Q: What does PBE give for KNaClI (R3m, rhombohedral) (under 2 GPa)?
A: The calculated band gap is 3.59 eV.

Task: estimate the GW (G0W0@PBE) result for α-CsCl (Pm-3m).
Answer: calculated band gap 7.91 eV
In experiments on it, the band gap is 8.3 eV.

Q: What does WC give for a sheet of NiBr2?
A: The calculated band gap is 0.64 eV.

Task: estimate the r2SCAN result for BiK₂SbTe₄ (C2/m, monoclinic).
Answer: calculated band gap 1.12 eV

Q: What does GW (G0W0@PBE) give for hexagonal GaInO₃ (P6₃/mmc, hexagonal)?
A: The calculated band gap is 3.19 eV.
In experiments on GaInO3 (β-Ga2O3 type, C2/m), the band gap is 3.3 eV (approximate).

Task: estimate the HSE06@PBE result for Cd₂RbCsF₆ (Fm3̄m, cubic) (+2% [111] uniaxial strain).
Answer: calculated band gap 5.08 eV

Q: What does PBE0 give for ZrSiO4 (F-43m) (on the lattice of TiSiO4)?
A: The calculated band gap is 7.38 eV.
When unstrained ZrSiO4 (body-centred tetragonal, I41/amd) is measured, the band gap is 6.5 eV (approximate).

Task: estimate the PW91 result for In3PSb2 (Imm2) (-1.5% uniaxial strain along [100]).
Answer: calculated band gap 0.00 eV

Q: What does revPBE give for SnSi3O8 (P3)?
A: The calculated band gap is 3.64 eV.

Task: estimate the rVV10 result for orthorhombic SnSe (Pnma, orthorhombic) (remark: doubtful).
Answer: calculated band gap 0.76 eV
Measurements on SnSe (Pnma) find a band gap of 0.86 eV (Pnma, 300 K, indirect).

Q: What does LDA give for NaSb₂NbO₆ (P4mm, tetragonal)?
A: The calculated band gap is 0.29 eV.

Task: estimate the mBJ result for TaAlSr₂O₆ (P4/mmm, tetragonal).
Answer: calculated band gap 2.28 eV